Calculated properties

Task: estimate the RPBE result for Co (space group Fm-3m).
Answer: N(E) within ~0.2 eV of EF 1.121 states/eV per atom, ⟨vF⟩ 3.926 10⁵ m/s, spin polarization near the Fermi level -75.99 % and largest atomic spin magnetic moment 1.648 Bohr magnetons
When Co (cubic close-packed (fcc), nanocrystalline, Fm-3m) is measured, the ordered moment is 1.8 μB (film, 21.6 nm, for Co, 300 K, SQUID magnetometry).

Q: What does optB88-vdW give for ordered Hf0.5Zr2.5CN2 (space group Pm) (remark: doubtful: it includes the strain energy of another functional's geometry)?
A: The excess enthalpy over a mechanical mixture of P21/m Hf3CN2 and P21/m Zr3CN2 is 0.038 meV atom⁻¹.

Task: estimate the DFT (PBEsol) result for the (101) face of ruthenium nickel silicide (RuNiSi4) (space group P4/mmm) (12.7 Å slab).
Answer: surface energy 1.2 J/m^2

Q: What does DFT (r2SCAN) give for Pt2Mo-type VNi2 (space group Immm)?
A: The N(E) within ~0.2 eV of EF is 0.809 states/eV per atom and the ⟨vF⟩ is 3.657 10⁵ m/s.

Task: estimate the DFT (PBE) result for a 2D form of HfSSe (space group P3m1) (1-layer-thick film).
Answer: electron effective mass 0.36 mₑ

Q: What does rev-vdW-DF2 give for ordered W0.25Mo0.75Te2 (space group Pmm2)?
A: The cell parameter a is 3.535 Å, the unit-cell edge length b is 14.08 Å and the lattice constant c is 6.123 Å.

Task: estimate the r2SCAN+D3(BJ) result for substitutional As on the S site (AsS) (site 1 of 4) in Zr3PtS4Te4 (space group Pm) (1 out of 8).
Answer: cell parameter a 6.527 Å, unit-cell edge length b 3.792 Å, lattice constant c 12.55 Å, average of the 3 shortest interatomic distances from the doping site 2.635 Å and change in average atomic volume -0.389 %

Q: What does PBE+D3(BJ) give for a 2D form of zirconium tin sulfide (ZrSn3S8) (space group P2/m) (2 monolayers)?
A: The cleavage energy is 0.4 J/m^2.